Computed values

At the PBE level, ordered LiBr0.75Cl0.25 (Pm-3m, cubic) (sheared by +1.12% between the [001] and [110] axes) shows an energy relative to the unstrained cell of 0.157 meV/atom and a shear stress of 0.225 GPa. According to r2SCAN+rVV10, Ga2AlP3 (P3m1, trigonal) (remark: doubtful: it includes the strain energy of another functional's geometry) has a formation energy of -0.6 eV per atom. At the PBE level, wurtzite SiGe (P63mc) (+1% uniaxial strain along [1-100]) (remark: without LO-TO splitting) shows a highest zone-center phonon frequency of 395 cm⁻¹. Experiment gives Si0.5Ge0.5 (diamond-type random alloy, Fd-3m) a highest zone-centre phonon of 490 cm⁻¹ (film, 300 K, Raman scattering). At the PBEsol level, Pt2Si (diplatinum silicide) (Fm-3m, cubic) shows a volume of 15 Å³ per atom. Experimentally, Pt2Si (I4/mmm) has a volume of 15.49 Å³/atom (diffraction). At the EAM (force field) level, ZrW2 (Fd-3m) shows a lowest optical phonon at the zone centre (negative if imaginary) of 87.38 cm⁻¹. At the LDA level, PdNiSi4 (R-3m) (remark: doubtful: it includes the strain energy of another functional's geometry) shows a formation energy of -0.3 eV per atom. According to LDA, an atomically thin sheet of BiSbS3 (in-plane uniaxial ε = +0.75%, ⊥ shortest lattice translation) (remark: doubtful) has an ionization potential of 6.0 eV. At the LDA level, SnSi7 (P-43m) (on the lattice of GeSi7) shows a shear modulus (Hill average) of 58.40 GPa, a Young's modulus (Hill average) of 149.0 GPa, an elastic constant C11 of 169.2 GPa, an elastic constant C12 of 81.72 GPa, an elastic constant C44 of 70.86 GPa and a Poisson's ratio (Hill average) of 0.276.